Simulation summary

We ran PET-OMAD-S (machine-learned potential) on Mg2HgS2Te in P3m1, no. 156 and found that its bulk modulus is 47 GPa. When MoNb3ZrN5 in Imm2, no. 44 is calculated with PET-OMat-S (machine-learned potential), the volume is 11.1 Å³/atom. We ran PBEsol on Pd7Co in Fm-3m, no. 225 (fixed CoFe7 cell) and found that its net magnetic moment is 0.34 μB/atom. When HgBe2CdSe4 in I-42m, no. 121 is calculated with r²SCAN, the volume is 22.6 Å³/atom. We ran PET-OMAD-S (machine-learned potential) on Ti4C3As in R-3m and found that its volume is 11.5 Å³/atom. As measured, SiS2 (Ibam) has a formation enthalpy of -250 kJ/mol (298 K, thermochemical tables). When SiS2 (silicon disulfide) in Pa-3, no. 205 is calculated with r2SCAN+D3(BJ), the formation energy is -0.32 eV/atom. When Zr5O8 in R-3m is calculated with PBEsol, the density of states within about 0.4 eV of the Fermi level is 0.235 states/eV per atom. We ran GFN1-xTB (tight binding) on zinc-blende SnGe and found that its shear modulus (Hill average) is 22.94 GPa, its Young's modulus (Hill average) is 61.58 GPa, its elastic constant C11 is 86.49 GPa, its elastic constant C12 is 54.33 GPa, its elastic constant C44 is 29.10 GPa and its Poisson's ratio (Hill average) is 0.342.